At the r²SCAN+rVV10 level, HgCd3Zn2Te2Se4 (P-4m2) shows a calculated smallest direct gap of 0.61 eV.
According to HSE06, LiGe2SiP3 (Pmc21) has a calculated smallest direct gap of 1.90 eV and a calculated E_g^SOC of 1.71 eV.
According to HSE06, Li2Mo3Se3S (P1) has a calculated smallest direct gap of 2.14 eV.
At the HSE06 level, Pa3Co3Sb4 (I-43d) shows a calculated smallest direct gap of 1.18 eV and a calculated E_g^SOC of 0.98 eV.
At the r2SCAN level, ThAgAsO (P4/nmm) shows a calculated smallest direct gap of 0.46 eV.
At the HSE06 level, cadmium hydroxide fluoride (P-3m1) shows a calculated smallest direct gap of 3.94 eV and a calculated E_g^SOC of 3.92 eV.
According to HSE06, zircon lutetium vanadate has a calculated smallest direct gap of 4.48 eV. When LuVO4 (I41/amd) is measured, the band gap is 3.76 eV (optical absorption).
At the r2SCAN level, α-aluminium oxide shows a calculated smallest direct gap of 7.14 eV. In the lab, it shows a band gap of 8.7 eV (α, single crystal).
According to HSE06, Rb2MgO2 (Ibam) has a calculated smallest direct gap of 4.30 eV, a calculated E_g^SOC of 3.91 eV, a mass per unit volume of 3.94 g cm⁻³ and a decomposition energy (negative if stable) of -8 meV/atom.
At the HSE06 level, MgZnSe2 (P-4m2) shows a calculated smallest direct gap of 2.89 eV and a calculated E_g^SOC of 2.76 eV.
According to HSE06, Ga2TaSbO8 (P2/c) has a calculated smallest direct gap of 4.77 eV and a calculated E_g^SOC of 4.68 eV.
At the r2SCAN level, K2Li2TlHg2VS8 (P222) shows a calculated smallest direct gap of 1.74 eV.
According to HSE06, cadmium indium selenide (P4_122) has a calculated smallest direct gap of 0.45 eV and a calculated E_g^SOC of 0.37 eV. Experimentally, CdIn2Se4 (P-42m) has a smallest direct gap of 1.72 eV (photocurrent spectral response in a photoelectrochemical cell). Experimentally, CdIn2Se4 (pseudocubic, P-42m) has a band gap of 1.61 eV (300 K, indirect, optical).
At the HSE06 level, SrPt3O6 (Cmmm) shows a calculated smallest direct gap of 0.95 eV.
According to B3LYP, Bi5TiSi5BO21 (P1) has a calculated smallest direct gap of 4.30 eV and a mass per unit volume of 5.98 g cm⁻³.
At the HSE06 level, RbNaLiTlF6 (P2_1/c) shows a calculated smallest direct gap of 5.36 eV and a calculated E_g^SOC of 5.34 eV.
According to HSE06, As6S5 (P1) has a calculated smallest direct gap of 2.29 eV.
At the HSE06 level, RbAuSe (Cmcm) shows a calculated smallest direct gap of 2.99 eV and a calculated E_g^SOC of 2.55 eV.
According to HSE06, La3ZnAlSeS6 (P2_1) has a calculated smallest direct gap of 3.33 eV and a calculated E_g^SOC of 3.06 eV.
At the HSE06 level, Hf3SnO8 (P-1) shows a calculated smallest direct gap of 4.99 eV and a calculated E_g^SOC of 5.00 eV.
According to HSE06, ordered Cs0.5Na0.5Sn0.25Si2.75As2.5P0.5 (Pm) has a calculated smallest direct gap of 1.88 eV.
At the r2SCAN level, KBaBiWO6 (P21/m) shows a calculated smallest direct gap of 3.21 eV.
According to HSE06, Hf2Co2SnTe (P-4m2) has a calculated smallest direct gap of 1.34 eV.
At the HSE06 level, Sr2Ga2O5 (Ima2) shows a calculated smallest direct gap of 3.43 eV.
According to HSE06, Li3Ba4CuAs4 (P63/mmc) has a calculated smallest direct gap of 1.06 eV and a calculated E_g^SOC of 0.98 eV.
At the HSE06 level, Ba2HgTeO6 (C2/m) shows a calculated smallest direct gap of 2.49 eV and a calculated E_g^SOC of 2.04 eV.
At the HSE06 level, MgIn4ON4 (Imm2) shows a calculated smallest direct gap of 0.75 eV and a calculated E_g^SOC of 0.75 eV.
At the HSE06 level, ordered Mg3As1.5P0.5 (Ia-3) shows a calculated smallest direct gap of 2.01 eV.
According to HSEsol, ordered BeGe0.5Si3.5O9 (P1) has a calculated smallest direct gap of 7.15 eV, a mass per unit volume of 2.87 g cm⁻³ and a decomposition energy (negative if stable) of 34 meV/atom.
According to HSE06, MgTlAs (P2_1/m) has a calculated smallest direct gap of 1.16 eV and a calculated E_g^SOC of 0.60 eV.
At the HSE06 level, LiAgAu2Ti2O6 (C2/m) shows a calculated smallest direct gap of 2.10 eV and a calculated E_g^SOC of 1.94 eV.
According to HSE06, LiGdAg3Ir3(SO4)8 (C2) has a calculated smallest direct gap of 3.58 eV.